Computed values

Calculations on the (001) facet of CoNiSi (Pnma) (thickness t = 10.5 Å) with DFT-LDA (remark: doubtful: it includes the strain energy of another functional's geometry) yield a surface energy γ of 2.8 J/m². Calculations on the V_Fe× defect (4-fold site) in MgFe6P4 (P-6m2) (33-atom host supercell) with r2SCAN meta-GGA (remark: doubtful: the average over energy may be far from the value at the Fermi level itself, and can even change the other way) yield a density of electronic states g(E) within roughly 0.4 eV on either side of the Fermi level of 0.842 states/eV per atom. Calculations on Pd8AuSn2 (Immm) with SG4 (remark: doubtful: it includes the strain energy of another functional's geometry) yield a formation energy from the elements of -0.4 eV/atom. Calculations on Mn substituting for Ti (4-fold site) in BaTi4O6 (P4/mmm) (1 in 12) with HSE06 hybrid DFT yield a density of electronic states g(E) within roughly 0.4 eV on either side of the Fermi level of 0.145 states/eV per atom, a spin polarization near E_F of -41.68 %, a total spin moment m_s of the cell of 0.691 μB and a highest spin magnetic moment among all atomic sites of 2.572 μB. With HSE06@PBE, we obtain for Pb4STe3 (C2/m) a calculated band gap of 1.0 eV. With HSEsol, we obtain for Sc16Se15N (Im-3m) a density of electronic states g(E) within roughly 0.4 eV on either side of the Fermi level of 0.490 states/eV per atom. Calculations on the (100) facet of CuZrP2 (P4/nmm) (thickness t = 3.6 Å) with BLYP (remark: doubtful) yield a density of electronic states g(E) within roughly 0.2 eV on either side of the Fermi level of 0.530 states/eV per atom. Calculations on a slab cut parallel to the (10-11) plane of Ba2Sr7 (around 10 Å thick, {811} surface in the parent cubic setting, substitutional Ca on the outermost Sr sites) with GGA-PBEsol yield a workfunction of 2.6 eV. Calculations on the (010) facet of LaBi2Sb2 (Cmcm) (thickness t = 13.7 Å) with r2SCAN meta-GGA yield a workfunction of 4.1 eV. Calculations on Hg substituting for Ga (11-fold site) in Co2Ga3 (P-3m1) (11.1% Hg) with r2SCAN meta-GGA yield a cell parameter a of 4.066 angstrom, a lattice constant c of 4.964 angstrom, a ⟨d⟩ from the doped site to its 11 NNs of 2.803 angstrom and an atomic volume change ΔΩ/Ω_0 of 6.390 %. With r2SCAN meta-GGA, we obtain for the (100) facet of FePd2Cu (I4/mmm) (thickness t = 9.7 Å) a calculated band gap of 0.0 eV. Calculations on the Al_Pt defect in fluorite-type PtSn2 (substituted fraction x = 1/8) with WC (remark: doubtful) yield a density of electronic states g(E) within roughly 0.4 eV on either side of the Fermi level of 0.442 states/eV per atom. Calculations on a neutral C-on-N antisite (site 2 of 3) in HfNb5C3N3 (P3m1) (48-atom cell, from the pure elements) with r2SCAN meta-GGA yield an E_f of 1.4 eV. Calculations on LaMnGe (P4/nmm) with HSEsol yield a highest spin magnetic moment among all atomic sites of 3.938 μB. When LaMnGe (P4/nmm) is measured, the ordered moment is 3.58 μB (for Mn, 2 K, neutron powder diffraction). With GGA-PBEsol, we obtain for Hf2Zr3N5 (I4/mmm) a single-crystal elastic constant C33 of 616.1 GPa, a single-crystal elastic constant C44 of 129.5 GPa, a ν_VRH of 0.243, a v_L (polycrystal) of 7.095 km/s, a polycrystalline transverse sound velocity of 4.133 km/s and a Debye temperature from elastic constants of 602.4 K. Calculations on Al3GaNPAs2 (Cm) with r²SCAN0 yield an enthalpy of mixing ΔH_mix from the I-42m end members Ga4NPAs2 and Al4NPAs2 of -2.263 meV/atom. Calculations on the Ge_Sn defect in strontium orthostannate (P4_2/ncm) (substituted fraction x = 1/4) with HISS yield a calculated largest energy gap near the Fermi level of 5.825 eV and a calculated E_gap (HOMO-LUMO) of 5.825 eV. Experimentally, undoped Sr2SnO4 (Cmce) has an optical gap of 4.6 eV (roughly, at an unstated temperature, by optical absorption). Calculations on a neutral In vacancy in a sheet of InGa3Se4 (32-atom cell, from the pure elements) with r²SCAN+rVV10 (remark: doubtful: it includes the strain energy of another functional's geometry) yield an E_f of 2.8 eV. With HSE12, we obtain for Pt2Cu (I4/mmm) a density of electronic states g(E) within roughly 0.2 eV on either side of the Fermi level of 0.545 states/eV per atom and a ⟨v_F⟩ of 6.781 10⁵ m/s. With PET-OMat-S (machine-learned potential), we obtain for the S_Br defect (4-fold site) in RbCu2Br3 (Cmcm) (substituted fraction x = 1/12) a substitution energy E_sub of 0.5 eV. With DFT-LDA, we obtain for a neutral Se vacancy (site 6 of 7) in Cd4Zn4Se7Te (P3m1) (48-atom cell, from the pure elements) (remark: doubtful: it includes the strain energy of another functional's geometry) an E_f of 3.7 eV. With HSE06 hybrid DFT, we obtain for the (010) facet of NaLiTe (Pnma) (thickness t = 9.1 Å) a conduction band minimum below the vacuum level of 2.2 eV. With r2SCAN meta-GGA, we obtain for the Ca_La defect in LaPdP (P6_3/mmc) (substituted fraction x = 1/8) (remark: doubtful: the k-mesh, or the interpolation on it, may be too coarse) a lattice constant c of 8.015 angstrom. With r²SCAN+SOC, we obtain for the (110) facet of Ta3Ru4Al (P4/mmm) (thickness t = 10.8 Å) a workfunction of 4.6 eV.